Simulation summary

Q: What does r²SCAN give for cubic zinc sulphide?
A: The C<sub>11</sub> is 107 GPa, the C<sub>12</sub> is 64.1 GPa and the C<sub>44</sub> is 50.1 GPa.
In experiments on it, the C11 is 107 GPa (cubic), the C12 is 65.3 GPa (single crystal, 300 K) and the C44 is 46.2 GPa (cubic ZnS structure).

Task: estimate the r²SCAN result for praseodymium iron silicide (PrFe<sub>2</sub>Si<sub>2</sub>) (space group I4/mmm, tetragonal).
Answer: mean Bader effective charge Q<sub>B</sub> of Pr 1.49 e, mean Bader effective charge Q<sub>B</sub> of Fe 0.08 e and mean Bader effective charge Q<sub>B</sub> of Si -0.83 e

Q: What does r²SCAN give for PbS (space group Pm-3m)?
A: The C<sub>11</sub> is 131 GPa, the C<sub>12</sub> is 27.6 GPa and the C<sub>44</sub> is 6.5 GPa.

Q: What does r²SCAN give for the Y-Cu-Al compound Y<sub>5</sub>CuAl<sub>4</sub> (space group P4/mmm, tetragonal)?
A: The CIELAB lightness L* is 81, the color coordinate a* is 1, the CIELAB b* is 2 and the C* is 2.

Q: What does r²SCAN give for Y2NiGa3 (space group Cm)?
A: The Y 4d electron count per atom (filled states) is 2.1, the normalized first moment of the occupied Y 4d projected density of states about E<sub>F</sub> is -2.32 eV, the Ni 3d electron count per atom (filled states) is 8.8, the normalized first moment of the occupied Ni 3d projected density of states about E<sub>F</sub> is -1.69 eV, the Ga 4s electron count per atom (filled states) is 1.1 and the normalized first moment of the occupied Ga 4s projected density of states about E<sub>F</sub> is -6.67 eV.

Task: estimate the r2SCAN+rVV10 result for Sr<sub>2</sub>MgAsP (space group Cmc2<sub>1</sub>, orthorhombic).
Answer: first-neighbor distance r(Mg–P) 2.57 angstrom, first-neighbor distance r(Mg–As) 2.76 angstrom and first-neighbor distance r(Sr–P) 2.98 angstrom

Q: What does r²SCAN give for Sr2Ca2Pt3 (space group R-3m)?
A: The real part of the dielectric function at 633 nm is 1.4 and the imaginary relative permittivity (2nk) at 633 nm is 16.

Task: estimate the r2SCAN+U result for NiNbO4 (space group P2/c).
Answer: effective density of states at the valence band edge at room temperature 1e+20 cm⁻³, splitting between the top valence band and the next same-spin band 0.20 eV and energy offset to the valence-band maximum of the other spin channel 0.22 eV

Q: What does r2SCAN+U give for cesium nickel oxide (Cs<sub>4</sub>Ni<sub>3</sub>O<sub>6</sub>) (space group P-1, triclinic)?
A: The effective density of states at the valence band edge at room temperature is 2.5e+20 cm⁻³, the splitting between the top valence band and the next same-spin band is 0.26 eV and the energy offset to the valence-band maximum of the other spin channel is 0.01 eV.

Task: estimate the r²SCAN result for the Y-Zr-In compound YZrIn<sub>2</sub> (space group P4/mmm, tetragonal).
Answer: interband contribution to ε<sub>2</sub> at 0.5 eV 33, interband contribution to ε<sub>2</sub> at 0.75 eV 26, interband contribution to ε<sub>2</sub> at 1 eV 17, interband contribution to ε<sub>2</sub> at 1.25 eV 17, interband contribution to ε<sub>2</sub> at 1.5 eV 15 and interband contribution to ε<sub>2</sub> at 2 eV 18

Q: What does r²SCAN give for Gd2Ag (space group I4/mmm)?
A: The mean Bader atomic volume of gadolinium is 25.5 Å3 and the mean Bader atomic volume of silver is 30.7 Å3.

Task: estimate the HSE result for ytterbium zinc osmium oxide (Yb<sub>2</sub>ZnOsO<sub>6</sub>) (space group C2/m, monoclinic).
Answer: calculated band gap 0.86 eV

Task: estimate the r2SCAN+rVV10 result for rubidium strontium bromide (Rb<sub>6</sub>SrBr<sub>8</sub>) (space group R-3, rhombohedral).
Answer: conduction-band density-of-states effective mass 0.39 m₀, effective density of states at the conduction band edge at room temperature 6.1e+18 cm⁻³, CB1–CB2 separation 1.35 eV, hole effective mass 18 m₀, valence-band density-of-states effective mass 22 m₀ and effective density of states at the valence band edge at room temperature 2.5e+21 cm⁻³

Task: estimate the r²SCAN result for TaNb2Mo5 (space group I4/mmm).
Answer: principal EFG component V<sub>zz</sub> at the Ta site -4.69 ×10²¹ V/m², η<sub>Q</sub>(Ta) 0.00, Ta NQCC (absolute value) 359 MHz, highest-frequency Ta NQR line 77.0 MHz, principal EFG component V<sub>zz</sub> at the Nb site 0.69 ×10²¹ V/m² and η<sub>Q</sub>(Nb) 0.00

Q: What does r2SCAN+U give for quadruple perovskite YCu<sub>3</sub>Mn<sub>4</sub>O<sub>12</sub>?
A: The reflectance at a wavelength of 450 nm is 28 %, the reflectance at a wavelength of 550 nm is 22 %, the reflectance at a wavelength of 633 nm is 24 % and the reflectance at a wavelength of 650 nm is 25 %.

Q: What does r2SCAN+rVV10 give for ZnInBi (space group F-43m)?
A: The mean Bader effective charge Q<sub>B</sub> of Zn is 0.02 e, the mean Bader effective charge Q<sub>B</sub> of In is 0.20 e and the mean Bader effective charge Q<sub>B</sub> of Bi is -0.23 e.